PBEsol predicts that orthorhombic Nb3W2 (space group #69) ((001) in-plane biaxial strain of -1%) has a mean atomic volume of 16.5 Å^3/atom.
MS2 predicts that InGa3N2As2 (space group Pm) has a mean atomic volume of 17.9 Å^3/atom.
PBE gives GaSc2As3 (space group Cmcm) (at 6 GPa) a mean atomic volume of 22.8 Å^3/atom.
PBEsol predicts that hexagonal SiZr (space group #194) ((0001) in-plane biaxial strain of -1.6%) has a mean atomic volume of 19.7 Å^3/atom. Experimentally, unstrained SiZr (Cmcm) has a volume of 17.49 Å³/atom (diffraction).
WC gives hexagonal AuInSn2 (space group #187) a mean atomic volume of 25.4 Å^3/atom.
r²SCAN predicts that PtNiSi2 (space group Pmc21) (+1.2% uniaxial strain along [010]) has a mean atomic volume of 13.5 Å^3/atom.
PBEsol gives hexagonal AsIZn2 (space group #187) (P = 1 GPa) a mean atomic volume of 21.4 Å^3/atom.
PW91 gives monoclinic IrMo4Nb2Pt (space group #6) (uniaxial [010] strain of +1.6%) a mean atomic volume of 16.4 Å^3/atom.
MACE-MPA-0 (machine-learned potential) predicts that monoclinic Nb2O8ScY (space group #3) ((001) in-plane biaxial strain of +0.75%) has a mean atomic volume of 12.8 Å^3/atom.
SevenNet-l3i5 (machine-learned potential) predicts that SrAl2TiO6 (space group I-42m) has a mean atomic volume of 10.2 Å^3/atom.
PBE predicts that monoclinic SSeSn4Te2 (space group #10) ((001) in-plane biaxial strain of +1.5%) has a mean atomic volume of 29.6 Å^3/atom.
PET-OMat-S (machine-learned potential) gives tetragonal Co3Fe2Ni2 (space group #107) a mean atomic volume of 11.1 Å^3/atom.
PBEsol gives In4AlPAs4 (space group Cm) (-1% biaxial strain in the (010) plane) a mean atomic volume of 26.1 Å^3/atom.
r2SCAN+D4 gives wurtzite InP (space group P63mc) a mean atomic volume of 25.5 Å^3/atom. Measurements on InP (F-43m) find a volume of 25.27 Å³/atom (diffraction).
PBE gives tetragonal CoGa8Y2 (space group #123) (uniaxial [001] strain of -2%) a mean atomic volume of 18.1 Å^3/atom.
LAK predicts that rock-salt ZrN (space group Fm-3m) has a mean atomic volume of 12.4 Å^3/atom. In the lab, it shows a volume of 11.99 Å³/atom (diffraction).
PET-OMAD-S (machine-learned potential) gives ZrTi3O8 (space group C2/m) (at 3 GPa) a mean atomic volume of 10.7 Å^3/atom.
PET-MAD-S 1.6 (machine-learned potential) predicts that rhombohedral MgO2Zn (space group #160) ((0001) in-plane biaxial strain of +1.6%) has a mean atomic volume of 12.1 Å^3/atom.
PBEsol predicts that monoclinic Li2NiS4Ti (space group #10) (uniaxial [001] strain of -1%) has a mean atomic volume of 15.1 Å^3/atom.
PET-OMAD-S (machine-learned potential) gives InAl2BN4 (space group Pm) a mean atomic volume of 10.4 Å^3/atom.
PET-OMat-S (machine-learned potential) gives rhombohedral CN3Zr4 (space group #166) ((0001) in-plane biaxial strain of +2.4%) a mean atomic volume of 12.8 Å^3/atom.
PBEsol predicts that LiHgO (space group C2/c) (at 2.5 GPa) has a mean atomic volume of 14.5 Å^3/atom.
PBE predicts that Pb2ZnS3 (space group P3m1) has a mean atomic volume of 29.5 Å^3/atom.
PBE+D4 predicts that tetragonal Al2PSb (space group #115) has a mean atomic volume of 24.4 Å^3/atom.